Calculated properties

## trigonal HfMoS2Te2 (P3m1), under biaxial strain of +1.6% in the (0001) plane, other dimensions fixed
rev-vdW-DF2 results
average distance from each atom to its closest neighbor: 2.608 Å
minimum first-shell coordination distance d_min of Hf: 2.507 Å
first-shell Hf bond distance (max.): 2.507 Å

## Nb4TiN5 (I4/mmm), +1% biaxial strain in the (100) plane
r2SCAN+D3(BJ) results
E_strain: 3.576 meV/atom
⟨σ∥⟩ (tension positive): 5.438 GPa

## tetragonal Li2SrTa2Te7 (I4/mmm)
PBEsol results
N(E) within ~0.4 eV of EF: 0.490 states/eV per atom

## rhombohedral B6P (boron subphosphide) (R-3m), external pressure of 4.5 GPa
HSE06@PBE results
remark: doubtful: the k-points may have missed a band edge, or a crossing of bands
computed min. direct gap: 3.534 eV

## monoclinic Bi2FeO6Ru (C2/m)
SCAN results
remark: doubtful
computed VBM–CBM gap: 0.0 eV

## trigonal In4SSeTe2 (P3m1), (0001)-plane biaxial strain: -1.5%
LDA results
computed min. direct gap: 0.260 eV

## CeCu2Ge2 (I4/mmm), +2.25% biaxial strain in the (001) plane
PET-OMat-S (machine-learned potential) results
E_strain: 6.167 meV/atom
⟨σ∥⟩ (tension positive): 2.381 GPa

## cubic Co3Ir (Pm-3m)
r²SCAN results
remark: doubtful; without LO-TO splitting
highest-frequency Γ mode without LO–TO splitting: 236 cm^-1

## hexagonal Co3Cu (P-6m2)
PBEsol results
magnetization M: 1.2 μB/atom

## orthorhombic IrPtW2 (Pmm2)
r²SCAN results
formation energy from the elements: -0.3 eV/atom

## Ta3Al2C3Si2 (R3m), -0.75% biaxial strain in the (10-10) plane
SevenNet-0 (machine-learned potential) results
volume per atom: 13 Å³/atom

## Sr2FeTaO6 (P4/mmm), +0.8% uniaxial strain along [100]
r²SCAN results
N(E) within ~0.2 eV of EF: 0.140 states/eV per atom
electron spin polarization in an energy window around EF: -66.77 %
largest local spin magnetic moment μ_spin: 4.008 Bohr magnetons
E_strain: 0.735 meV/atom
axial stress under uniaxial loading (tensile positive): 2.446 GPa

## rutile MgF2 (P42/mnm), +1.6% uniaxial strain along [110]
vdW-DF-C09 results
computed VBM–CBM gap: 6.8 eV
lab value: unstrained MgF2 (P42/mnm): band gap 12.0 eV

## Zr2PtNi (Amm2), +1.5% biaxial strain in the (001) plane, other dimensions held
PET-OMAD-S (machine-learned potential) results
E_strain: 7.873 meV/atom
⟨σ∥⟩ (tension positive): 4.581 GPa

## tetragonal AsGd2O2 (I4/mmm)
PBEsol results
formation energy from the elements: -2.7 eV/atom

## rock-salt yttrium antimonide
r²SCAN results
volume per atom: 30 Å³/atom
lab value: volume 29.28 Å³/atom (diffraction)